MS1 run on C40 CrSi2 (space group P6222), -3.6% uniaxial strain along [0001] finished: V/N = 11.4 Å3/atom [measured: unstrained CrSi2 (P6422): volume = 12.02 Å³/atom (diffraction)]
DFT-LDA run on Ti3Rh (space group Cmcm, no. 63) finished: calculated band-gap energy = 0.00 eV
DFT (PBEsol) run on Co5Al4Ge (space group P4/mmm, no. 123), +1% strain along the [001] axis, no transverse cell relaxation finished: lowest zone-center optical phonon frequency (negative if imaginary) = 87.82 cm⁻¹
PET-OMAD-S (machine-learned potential) run on Ga4B3As7 (space group R3m, no. 160) finished: V/N = 18.6 Å3/atom